| Compound | Symmetry | System | Method | Remark | Highest phonon wavenumber at q = 0 (without LO–TO splitting) [1/cm] | observed |
|---|---|---|---|---|---|---|
| InIrNiSc | No. 216 | - | DFT-PBEsol | without LO-TO splitting | 246 | - |
| RuO₄ (ruthenium tetroxide) | No. 121 | pressurized to 3 GPa | vdW-DF-C09 | without LO-TO splitting | 959 | - |
| C₆Si₅Sn | No. 156 | - | DFT-PBEsol | without LO-TO splitting | 921 | - |
| rock-salt cadmium sulfide | - | under uniaxial strain of +4.5% in the [001] direction | DFT-PBEsol | without LO-TO splitting | 168 | CdS (F-43m): highest zone-centre phonon 246 cm⁻¹ (film, 4.1 nm, 100 K, in situ resonant Raman) |
| GeO₆SnTi | No. 149 | at the lattice parameters of SnGeSiO₆ | DFT-r2SCAN | without LO-TO splitting | 843 | - |
| N₂O₃Sc₄ | No. 12 | - | PET-OMat-S+D3(BJ) (machine-learned potential) | without LO-TO splitting | 771 | - |
| 2H-tin disulfide | No. 164 | - | rev-vdW-DF2 | without LO-TO splitting | 328 | highest zone-centre phonon 339 cm⁻¹ (single crystal, room-temperature far-infrared reflectivity) |
| KTaO₃ (potassium tantalate) | No. 221 | relaxed from Pm-3m | DFT-PBEsol | without LO-TO splitting | 528 | highest zone-centre phonon 546 cm⁻¹ (single crystal, 300 K, hyper-Raman scattering) |